Computed values

When Pt2SiGe [Pmc2_1] (-0.5% biaxial strain parallel to (001)) is calculated with GGA-PBE, the V/N is 16.1 Å3/atom.

When LiGaS2 [P2_1] (under uniaxial strain of +3.6% in the [100] direction) is calculated with PET-OMAD-S (machine-learned potential), the energy relative to the unstrained structure is 4.420 meV atom⁻¹ and the uniaxial stress (tension positive) is 1.965 GPa.

We ran GGA-PBEsol on Sc2AlN3 [P-3m1] (under uniaxial strain of +3% in the [1-100] direction) and found that its unit-cell parameter a is 3.142 Å, its c-axis lattice parameter is 7.457 Å, its crystal density is 4.221 g/cm³, its mean distance to the closest neighbouring atom is 2.144 Å, its smallest first-neighbour distance of scandium is 2.203 Å and its distance from scandium to the furthest atom in its first coordination sphere is 2.249 Å.

When HfNbN2 [P4/mmm] is calculated with LAK, the density of states N(E) averaged over approximately EF ± 0.2 eV is 0.446 states/eV per atom and the mean Fermi speed is 7.999 10⁵ m/s.

We ran GGA-PBEsol on D022 VAl3 [I4/mmm] (+1.2% biaxial strain parallel to (001)) (remark: without LO-TO splitting) and found that its highest-frequency Γ mode without LO–TO splitting is 373 cm^-1.

When MnTi2PbO6 [R3] is calculated with GGA-PBEsol, the crystal density is 6.557 g/cm³, the mean distance to the closest neighbouring atom is 1.965 Å, the unit-cell parameter a is 5.375 Å, the c-axis lattice parameter is 13.78 Å and the ⟨d⟩ from the Pb site to its 6 NNs is 2.534 Å.

When K2TaNbO6 [P4mm] (+1.5% uniaxial strain along [100]) is calculated with optB88-vdW (remark: doubtful), the hole effective mass (harmonic mean over directions) is 1.520 m₀.

When a nanosheet of MoSTe (-1% uniaxial strain along the shortest lattice vector) is calculated with LDA (VWN) (remark: doubtful), the CBM effective mass is 0.69 m₀.

When NaI (Fm-3m) is measured, the highest zone-centre phonon is 115 cm⁻¹ (film, far-infrared transmission). We ran MACE-MPA-0 (machine-learned potential) on B1 NaI (under uniaxial strain of -3% in the [111] direction) (remark: without LO-TO splitting) and found that its highest-frequency Γ mode without LO–TO splitting is 103 cm^-1.

We ran mBJ on Mg2CdZnS4 [R-3m] (remark: doubtful) and found that its hole effective mass (harmonic mean over directions) is 1.320 m₀.

We ran r²SCAN on Ba3Si6N2O12 [P-3] (-1% uniaxial strain along [1-100]) and found that its V/N is 13.8 Å3/atom.

When W3MoS4Se4 [Pmm2] is calculated with HSE06@PBE, the calculated electronic band gap is 1.29 eV.

When KDyS2 [R-3m] is calculated with PET-OMat-S (machine-learned potential), the enthalpy of formation is -1.90 eV atom⁻¹.

Experimentally, CuCr2S4 (Fd-3m) at ambient pressure has a volume of 16.91 Å³/atom (diffraction). We ran GGA-PBE on CuCr2S4 [Fd-3m] (at 5 GPa) and found that its V/N is 16.2 Å3/atom.

We ran PBEsol+D3 on In3GaPSb3 [Pmm2] (+0.75% biaxial strain parallel to (001)) and found that its V/N is 30.8 Å3/atom.

Experiment gives unstrained GeCrTe3 (R-3) a volume of 27.36 Å³/atom (270 K, diffraction). We ran PBE+D3(BJ) on GeCrTe3 [R-3] (-2% biaxial strain in the (0001) plane) and found that its V/N is 26.0 Å3/atom.

When Li2VNbO6 [P4/m] is calculated with GGA-PBEsol, the lowest optical phonon frequency at Γ (imaginary shown as negative) is -529.9 cm^-1.

We ran GGA-PBEsol on CsKMgTe2 [P-4m2] (remark: doubtful) and found that its hole effective mass (harmonic mean over directions) is 1.182 m₀.

In experiments on HgIn2S4 (Fd-3m), the band gap is 1.64 eV (300 K, optical transmission). We ran GGA-PBE on HgIn2S4 [P-42m] and found that its calculated electronic band gap is 1.04 eV.

We ran LDA on SnSi3O8 [C2] (at 3 GPa) and found that its calculated electronic band gap is 3.29 eV.

When CdAl2Se2Te2 [C2] (-3% biaxial strain parallel to (001)) is calculated with SevenNet-0 (machine-learned potential), the energy relative to the unstrained structure is 9.950 meV atom⁻¹ and the average in-plane stress (tensile positive) is -1.764 GPa.

We ran GGA-PBE on Fe5Mn3Pt2 [R-3m] and found that its enthalpy of formation is 0.06 eV atom⁻¹.

We ran r²SCAN on CoNiGe2 [Pmn21] and found that its distance from cobalt to the furthest atom in its first coordination sphere is 2.890 Å.

We ran PBE0 on ScAlN2 [P3m1] and found that its calculated electronic band gap is 5.42 eV.

We ran PW91+U on Mn3NCl3 [Pm-3m] and found that its V/N is 18.3 Å3/atom.

We ran MACE-MPA-0 (machine-learned potential) on Nb6CN2 [P-31m] (P-31m ordered phase, 33% dissimilar pairs) and found that its enthalpy of formation is -0.75 eV atom⁻¹.

We ran LAK on Sr2ZrSnO6 [P4/m] and found that its hole effective mass (harmonic mean over directions) is 1.176 m₀.

When Ag4PdCoSn2 [Pm] is calculated with GGA-PBE (remark: doubtful: it relaxed to a cell whose proportions differ from the given one's by over 8%), the enthalpy of formation is 0.04 eV atom⁻¹.

Measurements on TiNiGe (NiTiSi type, Pnma) find a density of 7.11 g/cm³ (293 K, X-ray density, X-ray diffraction). We ran GGA-PBEsol on half-Heusler TiNiGe [F-43m] and found that its crystal density is 6.796 g/cm³, its mean distance to the closest neighbouring atom is 2.423 Å, its unit-cell parameter a is 5.595 Å and its ⟨d⟩ from the Ge site to its 4 NNs is 2.423 Å.

When Sb4S4BrI3 [Pm] is calculated with PBE+D3(BJ), the enthalpy of formation is -0.56 eV atom⁻¹.

When In2AlP2As [Imm2] (under uniaxial strain of -3% in the [010] direction) is calculated with HSE06@PBE, the calculated electronic band gap is 1.72 eV.

When IrCuAl6 [P-6m2] (at 3 GPa) is calculated with GGA-PBE, the density of states N(E) averaged over approximately EF ± 0.2 eV is 0.328 states/eV per atom.